| Compound | Space group | System | Functional | Remark | Result | experimental value |
|---|---|---|---|---|---|---|
| YNiAuZn | R3m | +2.25% biaxial strain in the (0001) plane, other dimensions held | MS-PBEl | - | computed Eg 0.0 eV | - |
| LaZnGa | P63/mmc | - | HSEsol | - | computed Eg 0.0 eV | - |
| Lu2GaTe | R-3m | - | PBEsol | - | room-temperature resistivity 36 micro-ohm cm | - |
| HfZr2SiC4 | P3m1 | -1.5% biaxial strain in the (11-20) plane | PBEsol | - | lowest Γ-point phonon frequency excluding acoustic modes (imaginary reported as negative) 38.65 cm⁻¹ | - |
| MnNi3Ga2 | P-3m1 | +1.5% (0001) biaxial strain, out-of-plane dimension fixed | r2SCAN+rVV10 | - | magnetic moment 0.8 μB per atom | - |
| Hf2CN | I41/amd | - | TM | - | computed Eg 0.0 eV | - |
| Sb2S2Se | R-3m | - | TASK | doubtful | mh* (harmonic average over directions) 1.971 m₀ | - |
| RbKO | F-43m | - | HSE06 | - | computed Eg^dir 3.491 eV | - |
| CsLiHgS2 | I-4m2 | - | PET-MAD-S 1.6 (machine-learned potential) | - | lowest Γ-point phonon frequency excluding acoustic modes (imaginary reported as negative) 42.99 cm⁻¹ | - |
| L12 TiPd3 | - | +3% axial strain along [111] at fixed cross-section | r2SCAN | - | mean NN distance 2.753 Å; shortest Ti–neighbor distance in the first coordination shell 2.753 Å; longest Ti bond length in the first coordination shell 2.808 Å | - |
| MgZn2In2O6 | R3m | - | PBEsol+U | - | computed Eg 1.2 eV | - |
| Ga4P3Sb | P3m1 | - | MACE-MPA-0 (machine-learned potential) | - | lowest Γ-point phonon frequency excluding acoustic modes (imaginary reported as negative) 46.29 cm⁻¹ | - |
| InP | - | uniaxial [110] strain of +0.8% | PBEsol | without LO-TO splitting | highest phonon wavenumber at q = 0 (without LO–TO splitting) 296 cm⁻¹ | unstrained InP (zinc blende (B3), F-43m): highest zone-centre phonon 306.9 cm⁻¹ (confocal micro-Raman) |
| PtSe6Br2 | P-1 | - | r2SCAN+rVV10 | - | crystallographic density Dx 5.660 g/cc; mean NN distance 2.379 Å; cell parameter a 4.471 Å; cell length b 7.558 Å; cell length c 8.026 Å; average Pt-site bond length (4 nearest neighbors) 2.424 Å | - |
| SrAgIn2Sn | I4mm | - | LDA | - | density of states within about 0.2 eV of the Fermi energy 0.230 states/eV per atom | - |
| chalcopyrite CuGaTe2 | I-42d | +1% uniaxial strain along [100] | r2SCAN | - | elastic strain energy 0.420 meV/atom; σ (uniaxial, tension positive) 0.499 GPa | - |